crystal	symmetry	system	theory	remark	result	expt.
NiCu	P-6m2	(11-20) surface, 6.2 Å film	DFT-PBE	-	average DOS within approximately ±0.2 eV of the Fermi level 1.275 states/eV per atom	-
trigonal NiCuAl3	P3m1	(11-20) slab, 6.1 Å film	DFT (LDA)	-	electron work function 4.8 eV	-
tetragonal K2MnV2O7	P-42_1m	neutral vacancy on the potassium sublattice, 24-atom cell	DFT-PBEsol	-	total magnetization of the cell 8.998 Bohr magnetons; largest local spin magnetic moment μ_spin 4.106 Bohr magnetons	-
TaWSe4	-	iron substitutional on tantalum in a sheet, 1 in 6	DFT-r2SCAN	doubtful	electron work function 5.4 eV	-
cubic HfZr3C4	Pm-3m	-	DFT-PBE	-	average DOS within approximately ±0.4 eV of the Fermi level 0.157 states/eV per atom	-
cubic K3SbTe4	I-43m	phosphorus substitutional on tellurium, 1 in 16	DFT (LDA)	-	total magnetization of the cell 0.999 Bohr magnetons; largest local spin magnetic moment μ_spin 0.684 Bohr magnetons	-
rhombohedral SrHfSb2	R-3m	germanium substitutional on antimony, 1 in 14	DFT-PBEsol	-	average DOS within approximately ±0.4 eV of the Fermi level 0.272 states/eV per atom	-
FeB-type hafnium monosilicide	Pnma	(001) slab, 7.8 Å film	DFT-PBEsol	-	electron work function 4.2 eV	-
tetragonal thorium oxysulfide (ThOS)	P4/nmm	(100) slab, 9.8 Å film	DFT-PBEsol	-	EA 3.0 eV	-
monoclinic SnSi5C6	Pm	-	DFT-PBE	-	average volume per atom 11 Å3/atom	-
LiOH	P4/nmm	Mn substituting for Li, 1 in 16	r2SCAN+rVV10	doubtful: it includes the strain energy of another functional's geometry	substitution energy E_sub 3.4 eV	-
tetragonal TiSn3Si4S16	I-4m2	-	PBE+D3(BJ)	-	effective mass of electrons 0.69 m₀	-
CsAuO	I4/mmm	-	SevenNet-l3i5 (machine-learned potential)	-	average volume per atom 28 Å3/atom	volume 26.54 Å³/atom (diffraction)
inverse spinel MgGa2O4	Imma	Zn substituting for Ga (6-fold site), 1 in 8	MACE-MPA-0 (machine-learned potential)	-	substitution energy E_sub 2.2 eV	-
epsilon-titanium hydride	I4/mmm	(101) slab, 12.7 Å film	DFT (LDA)	doubtful: it includes the strain energy of another functional's geometry	surface energy per unit area 1.8 J/m^2	-
triclinic BiSb5Se3Te6	P1	neutral bismuth-on-tellurium antisite (site 3 of 6), 30-atom cell, from the pure elements	PET-OMat-S+D3(BJ) (machine-learned potential)	-	E_form 0.4 eV	-
Sn3Ge5	Cm	-	DFT-r2SCAN	-	average DOS within approximately ±0.4 eV of the Fermi level 0.136 states/eV per atom	-
triclinic Sn3Si	P1	-	DFT-PBEsol	-	average DOS within approximately ±0.4 eV of the Fermi level 0.238 states/eV per atom; mixing energy relative to Si and Sn in the R-3 structure 79.10 meV atom⁻¹	-
orthorhombic NiIrSi2	Pmn2_1	(100) slab, 5.2 Å film	DFT-PBEsol	-	surface energy per unit area 2.2 J/m^2	-
wurtzite indium arsenide	P6_3mc	(10-10) slab, 3.7 Å film	WC	doubtful: it includes the strain energy of another functional's geometry	surface energy per unit area 0.4 J/m^2	InAs (F-43m): surface energy 0.43 J/m² (single crystal, (110) face, indentation)
SnPbSi2Ge4	Cm	-	PET-OMAD-S (machine-learned potential)	-	G_H 28.80 GPa; VRH-averaged elastic modulus E 73.86 GPa; highest phonon frequency at q = 0 for the cell used in the calculation 373.3 cm-1; mixing energy relative to SnSiGe2 and PbSiGe2 in the Cm structure 2.271 meV atom⁻¹; ν_VRH 0.282; longitudinal wave velocity of the polycrystalline aggregate 4.139 km/s	-
CsCl-type BeNi	-	(110) slab, 7.3 Å film	DFT-PBEsol	-	mean distance to the closest neighbouring atom 2.216 Å; film thickness (nucleus to nucleus) 5.580 Å; shortest nearest-neighbor distance 2.195 Å	-
TiTaSi4	Amm2	-	DFT-r2SCAN	-	a 3.578 Å; unit-cell edge length b 3.535 Å; c 13.71 Å; theoretical density 6.536 g/cm^3; mean distance to the closest neighbouring atom 2.503 Å; shortest nearest-neighbor distance 2.395 Å	-
monoclinic aluminium chloride (AlCl3)	C2/m	neutral vacancy on the chlorine sublattice (site 2 of 2), under +2.4% of biaxial strain in the (001) plane, 32-atom cell	PBE+D3(BJ)	-	mean outward NN displacement Δr around the defect -0.003 Å; maximum change in position of a host atom 0.162 Å	-
rhombohedral Ni2Al5	R-3m	-	PET-OMat-S (machine-learned potential)	-	G_H 45.90 GPa; VRH-averaged elastic modulus E 120.8 GPa; elastic stiffness coefficient c11 154.0 GPa; elastic stiffness coefficient c12 90.46 GPa; elastic stiffness coefficient c13 64.32 GPa; elastic stiffness coefficient c33 250.7 GPa	-
monoclinic ScSb3Se2Te4	Cm	neutral tellurium-on-antimony antisite (site 2 of 3), 30-atom cell	PBE+D3(BJ)	-	calculated widest DOS gap near the Fermi level E_F 0.335 eV; calculated energy gap between occupied and unoccupied states 0.000 eV	-
Li2BaSi	Pmmn	(100) surface, 9.3 Å film	DFT-PBE	-	E_vac − E_VBM 3.0 eV	-
orthorhombic TaWMo2Si8	Pmmm	neutral oxygen interstitial, 24-atom cell	DFT-PBEsol	-	average DOS within approximately ±0.4 eV of the Fermi level 0.203 states/eV per atom	-
scheelite-type yttrium orthovanadate	-	(001) slab, 11.1 Å film	DFT-PBEsol	-	EA 4.5 eV	-
Hf2Sn2S3Se5	Pm	-	DFT-PBE	-	calculated energy gap between occupied and unoccupied states 0.000 eV	-
monoclinic Fe4Ni	C2/m	-	DFT (LDA)	-	calculated band gap 0.0 eV	-
Zn2SnSiN4	I-4	-	PET-MAD-S 1.6 (machine-learned potential)	-	average volume per atom 12 Å3/atom	-